Computed values

NaBiHf2O6 (Imm2) ([001] axis strained uniaxially by -2%) was studied in GW (G0W0@r2SCAN), where its computed VBM–CBM gap equals 4.18 eV.

Experimentally, ReSTe (F-43m) has a volume of 21.19 Å³/atom (diffraction). ReSTe (F-43m) was studied in rev-vdW-DF2, where its atomic volume equals 21.8 A^3/atom.

BaSr2CaTe4 (P2/m) was studied in DFT (PBEsol), where its heat of formation equals -1.71 eV per atom.

In4AlSb2P3 (Cm) was studied in DFT (PBEsol), where its shear modulus (VRH average) equals 28.56 GPa, its modulus of elasticity (Hill average) equals 73.57 GPa, its largest normal-mode wavenumber at the simulation cell's Brillouin-zone center equals 405.0 1/cm, its energy of mixing ΔE_mix (reference states: In4AlSb5 and In4AlP5, both in space group Imm2) equals 31.35 meV atom⁻¹, its Poisson's ratio (Voigt–Reuss–Hill average) equals 0.288 and its hardness (Vickers, empirical estimate) equals 4.313 GPa.

LuCoC2 (Amm2) ([001]–[010] shear strain: +2.25%) was studied in hybrid DFT (HSE06) (remark: doubtful: the differences between the cells may be largely numerical noise or rounding; without LO-TO splitting), where its highest Γ-point phonon frequency equals 1385 1/cm.

NiRe2O8 (P-3m1) (+3% biaxial strain in (0001), no Poisson relaxation) was studied in DFT (PBEsol), where its magnetic moment per atom equals 0.18 μB/atom.

Within rVV10, Au2N2C2SO (Pm) (+3% biaxial strain in the (001) plane, other dimensions held) is found to have a softest optical mode frequency at q = 0 (negative if unstable) of 40.27 1/cm.

Within r2SCAN0, Cd3Mg3S5Te (P3m1) is found to have a computed VBM–CBM gap of 1.99 eV.